Benchmark for CaAuAs (P63/mmc)

Lattice constant c
- calculated, DFT (r2SCAN): 7.985 Å
- calculated, DFT (PBEsol): 7.859 Å
- lab: 7.939 Å (hexagonal, powder XRD)

Lattice constant a
- calculated, DFT (PBEsol): 4.385 Å
- calculated, DFT (r2SCAN): 4.412 Å
- lab: 4.378 Å (hexagonal, powder XRD)